At the r2SCAN+U level, Mn2V3O8 [Pca21] shows a calculated bandgap energy of 0.70 eV.

At the an optimally tuned hybrid with spin-orbit coupling level, SrSHBr [P6₃mc] shows a calculated bandgap energy of 6.43 eV.

At the HSE06 level, BiGa₂Sb [I4̄2d] shows a calculated bandgap energy of 0.00 eV.

According to DD-RSH-CAM with spin-orbit coupling, Y₂BaSe₄ [Pnma] has a calculated bandgap energy of 2.43 eV.

According to HSE06, CuRh2Te4 [Fd-3m] has a calculated bandgap energy of 0.00 eV.

According to DD-r2SCANH with spin-orbit coupling, Sc₂GeO₅ [Amm2] has a calculated bandgap energy of 5.63 eV.

At the TASK level, Ga₂InN₃ [Cmc2₁] shows a calculated bandgap energy of 1.99 eV.

According to HSE06, TaLu₃O₇ [C222₁] has a calculated bandgap energy of 5.05 eV.

According to r²SCAN, ScCa₂O₃ [Immm] has a calculated bandgap energy of 0.00 eV.

At the HSE06 level, Sn₂Ca₅As₆ [Pbam] shows a calculated bandgap energy of 0.85 eV.

At the DD-RSH-CAM with spin-orbit coupling level, YLa₃Se₆ [R3̄] shows a calculated bandgap energy of 3.49 eV.

At the optB86b-vdW level, PdRh [R3̄m] shows a calculated bandgap energy of 0.00 eV.

At the r²SCAN level, RuZr₃ [P4/mmm] shows a calculated bandgap energy of 0.00 eV.

According to DD-RSH-CAM with spin-orbit coupling, Zn₂CdMg₂Se₅ [Imm2] has a calculated bandgap energy of 3.06 eV.

At the HSE06 level, PtTe₂ [P3̄m1] shows a calculated bandgap energy of 0.00 eV. Experimentally, PtTe2 (1T monolayer, P-3m1) has a band gap of 0.51 eV (monolayer, film, scanning tunneling spectroscopy).

According to r²SCAN, Co3PtO6 [P2/m] has a calculated bandgap energy of 0.51 eV.

At the r2SCAN+D4 level, Mo₂CeO₈ [P3̄m1] shows a calculated bandgap energy of 2.22 eV.

At the HSE06 level, NiTeO₄ [P2/c] shows a calculated bandgap energy of 2.56 eV.

At the r2SCANh level, HgTb₂O₄ [C2/m] (remark: 4f levels left out) shows a calculated bandgap energy of 3.55 eV.

At the HSE06 level, RhBiTe [P2₁3] shows a calculated bandgap energy of 0.38 eV.

At the rev-vdW-DF2 level, Ga2AlN3 [Imm2] shows a calculated bandgap energy of 2.36 eV. When Ga2AlN3 (alloy, P63mc) is measured, the band gap is 4.09 eV (film, photoluminescence peak).

According to r²SCAN, InCoHf₂ [C2/m] has a calculated bandgap energy of 0.00 eV.

According to HSE06, Bi4(P2Se6)3 [P21/c] has a calculated bandgap energy of 1.94 eV.

At the r²SCAN level, Pr3Mg2Ga9 [Immm] (remark: 4f levels left out) shows a calculated bandgap energy of 0.00 eV.

At the HSE06 level, MgBeSi2As4 [I-4] shows a calculated bandgap energy of 1.78 eV.

At the HSE06 level, NdTa3O9 [P21/m] (remark: 4f levels left out) shows a calculated bandgap energy of 4.86 eV.

At the HSE06 level, trechmannite (AgAsS₂) shows a calculated bandgap energy of 2.17 eV. Measurements on AgAsS2 (phase not stated) find a band gap of 2.08 eV (295 K, indirect, polarization perpendicular to crystal axis, indirect absorption edge).

At the r²SCAN level, Y5Ge6 [Cmmm] shows a calculated bandgap energy of 0.00 eV.

According to r²SCAN, CuTi₅Sb₃ [P6₃/mcm] has a calculated bandgap energy of 0.00 eV.

According to r2SCAN+U, Mn₂Sr₂O₅ [Pbam] has a calculated bandgap energy of 1.97 eV.

According to HSE06, ordered GeSe₀.₇₅S₀.₂₅ [Pmn2₁] has a calculated bandgap energy of 0.95 eV. When GeSe0.75S0.25 (alloy, Pnma) is measured, the band gap is 1.27 eV (nanostructure, diffuse reflectance).

According to r2SCAN+U, Co₃Li₃Ge₆O₁₆ [P2₁] has a calculated bandgap energy of 0.70 eV.